Calculated properties

Within HSE06+D3, hexagonal SnIrZr (P-62c) is found to have a volume of 18.2 Å³/atom. Experimentally, SnIrZr (P-62m) has a volume of 18.88 Å³/atom (diffraction).
tetragonal CuLaOSe (P4/nmm) was studied in r²SCAN, where its volume equals 18.1 Å³/atom. In the lab, CuLaOSe (P4/nmm) shows a volume of 18.19 Å³/atom (diffraction).
NaFeO2 (Pna21) was studied in B3LYP, where its volume equals 13.9 Å³/atom. As measured, it has a volume of 13.60 Å³/atom (diffraction).
Na2O (Fm-3m) was studied in HSE06, where its volume equals 13.9 Å³/atom. Experiment gives it a volume of 14.25 Å³/atom (diffraction).
orthorhombic V<sub>4</sub>Ag<sub>11</sub>KO<sub>16</sub> (Pbca) was studied in r2SCAN0, where its volume equals 14.5 Å³/atom.
Within LDA, Heusler SnVFe<sub>2</sub> is found to have a volume of 12.6 Å³/atom. Experiment gives SnVFe2 (Fm-3m) a volume of 13.23 Å³/atom (diffraction).
Within r2SCANh, hexagonal AlTa<sub>4</sub>C<sub>3</sub> (P6<sub>3</sub>/mmc) is found to have a volume of 12.7 Å³/atom. When it is measured, the volume is 12.64 Å³/atom (293 K, diffraction).
Within vdW-DF2, HoAu3 (Pmmn) is found to have a volume of 22.5 Å³/atom. Measurements on HoAu3 (Pmmn) find a volume of 19.13 Å³/atom (diffraction).
full-Heusler VRu<sub>2</sub>Si was studied in PBE+D3, where its volume equals 12.7 Å³/atom.
Al<sub>2</sub>MnO<sub>4</sub> spinel (Fd-3m) was studied in rev-vdW-DF2, where its volume equals 10.0 Å³/atom.
Within revTPSS, pyrite-type MnSe<sub>2</sub> is found to have a volume of 20.9 Å³/atom. In the lab, it shows a volume of 22.02 Å³/atom (diffraction).
orthorhombic Li<sub>2</sub>SiO<sub>3</sub> (Cmc2<sub>1</sub>) was studied in SCAN, where its volume equals 9.7 Å³/atom. Measurements on it find a volume of 9.84 Å³/atom (diffraction).